crystal	symmetry	system	expt.	method	remark	result
tetragonal CoPd	P4/nmm, no. 129	-	Pd0.5Co0.5 (alloy): band gap 0 eV (metallic, no gap)	DFT-HSE06	-	calculated Eg 0.00 eV
monoclinic RbKCuP	P21/m, no. 11	-	-	TASK	doubtful	hole effective mass (harmonic mean over directions) 3.066 mₑ
tetragonal Mn2Co4SiGe	P4/mmm, no. 123	-	-	WC	-	N(E) within ~0.2 eV of EF 0.312 states/eV per atom; degree of spin polarisation around EF 97.46 %; largest atomic spin magnetic moment 2.972 Bohr magnetons
cubic Pt6GaSn	Fm-3m, no. 225	at a pressure of 6 GPa	-	OFR2	-	V/N 15.1 Å3/atom
cubic USn	Pm-3m, no. 221	-	-	DFT-PBEsol	-	N(E) within ~0.2 eV of EF 2.690 states/eV per atom; mean carrier speed at the Fermi energy 1.443 10⁵ m/s; degree of spin polarisation around EF 69.30 %; largest atomic spin magnetic moment 2.485 Bohr magnetons; energy relative to the P4/mmm phase 153.2 meV per atom
Zr3MnAl3Si2	P-62m	-	-	DFT-HSE06	-	calculated Eg 0.00 eV
monoclinic TaMo6Cr	C2/m, no. 12	C2/m-type ordering	-	r2SCAN+rVV10	doubtful: it includes the strain energy of another functional's geometry	formation enthalpy 0.01 eV/atom
cubic TaRuFeTl	F-43m, no. 216	-	-	MACE-MPA-0 (machine-learned potential)	-	bulk elastic modulus 199 GPa
rhombohedral Lu2S3	R-3m, no. 166	+1% biaxial strain parallel to (0001)	unstrained Lu2S3 (R-3c): band gap 3.44 eV (295 K, optical absorption edge)	HSE06+D3	-	calculated Eg 3.15 eV
orthorhombic Gd2B3C2	Cmmm, no. 65	-	-	PBEsol+U	-	N(E) within ~0.2 eV of EF 0.292 states/eV per atom; degree of spin polarisation around EF -3.23 %; largest atomic spin magnetic moment 6.915 Bohr magnetons
InB4AsPSb3	P1	-	-	DFT-r2SCAN	-	volumetric mass density 5.765 g/cm³; average distance from each atom to its closest neighbor 2.196 Å; unit-cell edge length a 3.615 Å; b-axis lattice constant 6.317 Å; c-axis lattice parameter 8.652 Å; ⟨d⟩ from the B site to its 4 NNs 2.205 Å
MnPb2	I4/mcm	-	-	DFT-PBEsol	not the ground state	elastic tensor component C11 77.26 GPa; elastic tensor component C12 25.77 GPa; elastic tensor component C13 29.16 GPa; elastic tensor component C33 86.54 GPa; elastic tensor component C44 22.90 GPa; highest Gamma-point phonon wavenumber of the calculated cell 164.2 cm⁻¹
PtNi3Al4	Im-3m	-	-	DFT-r2SCAN	-	formation enthalpy -0.74 eV/atom
Sc6Ru3Ir2	Immm	-	-	DFT-r2SCAN	-	bulk elastic modulus 134 GPa
trigonal KCdCrBr6	P312, no. 149	-0.5% biaxial strain parallel to (0001)	-	HLE17	-	total magnetic moment per atom 0.33 μ_B/atom
rhombohedral Al2SiSe	R-3m, no. 166	-	-	MACE-MPA-0 (machine-learned potential)	-	arithmetic mean of the Voigt and Reuss shear moduli 32.82 GPa; Young's modulus (Voigt–Reuss–Hill average) 86.28 GPa; elastic tensor component C11 111.5 GPa; elastic tensor component C12 53.88 GPa; elastic tensor component C13 61.35 GPa; elastic tensor component C33 123.6 GPa